Computed values

| Compound | Space group | System | experiment | Functional | Remark | Result |
|---|---|---|---|---|---|---|
| trigonal WMo3S3Se5 | P3m1 | - | - | r2SCAN+D3(BJ) | - | calculated maximum gap around the Fermi energy 0.260 eV; calculated energy of the lowest unoccupied state relative to the highest occupied state 0.260 eV |
| α-CdSO4 | - | gallium dopant on a cadmium site (Ga_Cd), 1 out of 4 | - | DFT-LDA | - | calculated maximum gap around the Fermi energy 1.359 eV; calculated energy of the lowest unoccupied state relative to the highest occupied state 0.000 eV |
| tetragonal ZnO | I4/mmm | (001) biaxial strain, ε∥ = -0.8% | unstrained ZnO (P63mc): band gap 3.2 eV (bulk) | mBJ | - | calculated maximum gap around the Fermi energy 2.834 eV; calculated energy of the lowest unoccupied state relative to the highest occupied state 2.834 eV |
| 2H-CuInO2 | - | - | - | HSEsol | - | calculated maximum gap around the Fermi energy 1.753 eV; calculated energy of the lowest unoccupied state relative to the highest occupied state 1.753 eV |
| In2AlP2As | Imm2 | - | - | GGA-PBE | - | calculated maximum gap around the Fermi energy 0.838 eV; calculated energy of the lowest unoccupied state relative to the highest occupied state 0.838 eV |
| tetragonal ZnCo2S4 | I4_1/amd | selenium dopant on a sulfur site (Se_S), 1 out of 16 | - | HSE | - | calculated maximum gap around the Fermi energy 1.612 eV; calculated energy of the lowest unoccupied state relative to the highest occupied state 1.612 eV |
| rhombohedral Pb2SSe | R-3m | - | PbS0.5Se0.5 (alloy, Fm-3m): band gap 0.33 eV (300 K) | GGA-PBE | - | calculated maximum gap around the Fermi energy 0.259 eV; calculated energy of the lowest unoccupied state relative to the highest occupied state 0.259 eV |
| trigonal SnSSe | P3m1 | - | SnSSe (alloy, P-3m1): band gap 1.59 eV (nanostructure, diffuse reflectance) | HSE06@PBE | - | calculated maximum gap around the Fermi energy 1.434 eV; calculated energy of the lowest unoccupied state relative to the highest occupied state 1.434 eV |
| monoclinic SiGe | C2/c | neutral germanium on the silicon site (Ge_Si), simulation box of 64 atoms | Si0.5Ge0.5 (alloy, amorphous): optical gap 1.45 eV (film, hydrogenated a-Si,Ge:H, about 50 at.% Ge, glow discharge, Tauc plot) | HSE06@PBE | - | calculated maximum gap around the Fermi energy 1.092 eV; calculated energy of the lowest unoccupied state relative to the highest occupied state 1.092 eV |
| LiCl | Immm | under +1.5% of biaxial strain in the (110) plane | unstrained LiCl (NaCl structure, Fm-3m): band gap 9.5 eV (approximate value) | PBE0+D4 | - | calculated maximum gap around the Fermi energy 8.487 eV; calculated energy of the lowest unoccupied state relative to the highest occupied state 8.487 eV |
| tetragonal Ga2S2Te | I4_1md | - | - | GGA-PBE | - | calculated maximum gap around the Fermi energy 1.992 eV; calculated energy of the lowest unoccupied state relative to the highest occupied state 1.992 eV |
| AlCl3 | - | silicon dopant on an aluminum site (Si_Al) in a sheet, 1 out of 8 | - | HSE03 | - | calculated maximum gap around the Fermi energy 3.061 eV; calculated energy of the lowest unoccupied state relative to the highest occupied state 1.036 eV; total magnetization of the cell 1 μB; largest on-site spin moment 0.317 μB |
| thenardite (Na2SO4) | - | neutral sodium self-interstitial (Na_i), simulation box of 42 atoms | - | r2SCAN+D4 | - | calculated maximum gap around the Fermi energy 5.890 eV; calculated energy of the lowest unoccupied state relative to the highest occupied state 0.000 eV |
| ZrTiS4 | P-3m1 | - | - | r2SCAN0 | - | calculated maximum gap around the Fermi energy 1.657 eV; calculated energy of the lowest unoccupied state relative to the highest occupied state 1.657 eV |
| zinc-blende GaP | F-43m | - | band gap 2.26 eV (300 K) | HSE06@PBE | - | calculated maximum gap around the Fermi energy 2.337 eV; calculated energy of the lowest unoccupied state relative to the highest occupied state 2.337 eV |
| trigonal Ga4Te2SeS | P3m1 | - | - | HSE | - | calculated maximum gap around the Fermi energy 1.096 eV; calculated energy of the lowest unoccupied state relative to the highest occupied state 1.096 eV |
| Sb2AsPO10 | C2 | - | - | PBE0@PBE | - | calculated maximum gap around the Fermi energy 4.575 eV; calculated energy of the lowest unoccupied state relative to the highest occupied state 4.575 eV |
| SnO2 | - | ultrathin sheet | - | GGA-PBEsol | - | calculated maximum gap around the Fermi energy 2.739 eV; calculated energy of the lowest unoccupied state relative to the highest occupied state 2.739 eV |
| monoclinic SnSi3Ge4 | C2 | - | - | PBEsol0 | - | calculated maximum gap around the Fermi energy 1.463 eV; calculated energy of the lowest unoccupied state relative to the highest occupied state 1.463 eV |
| tetragonal Mn3O4 | I4_1/amd | copper dopant on a manganese site (Cu_Mn) (site 1 of 2), 1 out of 12 | - | r²SCAN | not the ground state | calculated maximum gap around the Fermi energy 0.342 eV; calculated energy of the lowest unoccupied state relative to the highest occupied state 0.000 eV |
| monoclinic Mg3Zn2O5 | C2/m | gold dopant on a zinc site (Au_Zn), 1 out of 6 | - | HSE06@PBE | doubtful | calculated maximum gap around the Fermi energy 1.771 eV |
| monoclinic AlIn2GaP4 | Pm | silicon dopant on a phosphorus site (Si_P) (site 2 of 4), 6.25% Si-doped | undoped Al0.25Ga0.25In0.5P (alloy, F-43m): band gap 2.25 eV (disordered alloy, at direct-indirect crossover composition) | DFT-LDA | - | calculated maximum gap around the Fermi energy 0.904 eV; calculated energy of the lowest unoccupied state relative to the highest occupied state 0.000 eV |
| tetragonal Cd4HgTe5 | I-4 | - | Cd4HgTe5 (alloy, F-43m): band gap 1.05 eV (300 K, optical transmission) | PBE+D4 | - | calculated maximum gap around the Fermi energy 0.446 eV; calculated energy of the lowest unoccupied state relative to the highest occupied state 0.446 eV |
| rhombohedral B2NP | R3m | - | - | mBJ | - | calculated maximum gap around the Fermi energy 1.325 eV; calculated energy of the lowest unoccupied state relative to the highest occupied state 1.325 eV |